First-principles data

## YScInN3 (space group Imm2)
MACE-MPA-0+D3(BJ) (machine-learned potential) results
bulk modulus: 184 GPa

## ordered Zn3Sb1.5As0.5 (space group R-3m)
PET-MAD-S 1.6 (machine-learned potential) results
bulk modulus: 56 GPa

## LiSrP (space group P-62m)
DFT-PBEsol results
bulk modulus: 46 GPa

## Cd2ZnSe3 (space group P3m1)
DFT-r2SCAN results
bulk modulus: 55 GPa

## KMnSb (space group P4/nmm)
PET-OMat-S (machine-learned potential) results
bulk modulus: 24 GPa

## HfMoN2 (space group P-3m1)
DFT-PBEsol results
bulk modulus: 315 GPa

## rock-salt ZrN (space group Fm-3m)
DFT (LDA) results
bulk modulus: 280 GPa
measured: bulk modulus 216 GPa (single crystal, from measured single-crystal elastic constants)

## ordered GaTe0.5Se0.5 (space group P3m1)
MACE-MPA-0+D3(BJ) (machine-learned potential) results
bulk modulus: 31 GPa

## diamond-cubic Ge (space group Fd-3m)
DFT (LDA) results
bulk modulus: 73 GPa
measured: bulk modulus 75 GPa (diamond, 300 K)

## Fe2RhCoAl4 (space group P4/mmm)
SevenNet-l3i5 (machine-learned potential) results
bulk modulus: 209 GPa

## TiZr2SiO8 (space group I-4)
SevenNet-0 (machine-learned potential) results
bulk modulus: 197 GPa

## LaZn3Si2 (space group P6/mmm)
PET-OMAD-S (machine-learned potential) results
bulk modulus: 79 GPa

## FeCoPdCu (space group Pmmm)
EAM (force field) results
remark: doubtful: it relaxed to a cell whose proportions differ from the given one's by over 8%
bulk modulus: 145 GPa

## Pb3SSe2 (space group P-3m1)
DFT-PBE results
bulk modulus: 49 GPa

## V6Cu2CO (space group P4/mmm)
MACE-MPA-0 (machine-learned potential) results
bulk modulus: 115 GPa

## SnSiC2 (space group P63mc)
PET-OMAD-S+D3(BJ) (machine-learned potential) results
bulk modulus: 169 GPa